With PBE, we obtain for cubic Cl3CsSn (Pm-3m) a volume of 36 Å³/atom. As measured, Cl3CsSn (Pm-3m) has a volume of 33.35 Å³/atom (diffraction).
Calculations on SnPtSe4 (P-3m1) (+1.5% biaxial strain in the (0001) plane) with rVV10 yield a volume of 24 Å³/atom.
With LDA, we obtain for trigonal ordered HfS0.25Se1.75 (P3m1) (-1% biaxial strain in the (0001) plane) a volume of 23 Å³/atom.
Calculations on rhombohedral InNi2PTi2 (R3m) with PET-OMat-S+D3(BJ) (machine-learned potential) yield a volume of 15 Å³/atom.
With WC, we obtain for AuCu3-type Tl3Y a volume of 25 Å³/atom. Experimentally, Tl3Y (Pm-3m) has a volume of 25.71 Å³/atom (diffraction).
With r2SCAN, we obtain for cubic ordered BeSe0.25S0.75 (P-43m) a volume of 15 Å³/atom.
Calculations on karrooite (MgTi2O5) (Cmcm) with AM05 yield a volume of 11 Å³/atom. In the lab, MgTi2O5 (Cmcm) shows a volume of 11.37 Å³/atom (diffraction).
Calculations on cubic BIr6ScV (F-43m) with PBE yield a volume of 14 Å³/atom.
With SevenNet-l3i5 (machine-learned potential), we obtain for tetragonal GeSc2Se2Te2 (I-4m2) (+1.6% biaxial strain in the (001) plane) a volume of 27 Å³/atom.
Calculations on orthorhombic CoCuSn2 (Pnnm) with WC yield a volume of 17 Å³/atom.
Calculations on tetragonal O2Zr with PBEsol yield a volume of 11 Å³/atom. Experimentally, O2Zr (P42/nmc) has a volume of 11.13 Å³/atom (diffraction).
With BLYP, we obtain for rock-salt NSc (Fm-3m) a volume of 12 Å³/atom. When it is measured, the volume is 10.94 Å³/atom (diffraction).
Calculations on trigonal Hf2NbS8Zr (P-3m1) (-1% biaxial strain in the (0001) plane) with PBE+D3(BJ) yield a volume of 20 Å³/atom.
Calculations on hexagonal AsBi2In2Sc (P-6m2) with r2SCAN+rVV10 yield a volume of 35 Å³/atom.
With PBE, we obtain for tetragonal BaF4Pd (I4/mcm) (-1.5% biaxial strain in the (110) plane) a volume of 18 Å³/atom.
Calculations on rhombohedral ordered Ge0.5Si5.5C (R3m) with PET-OMat-S (machine-learned potential) yield a volume of 18 Å³/atom.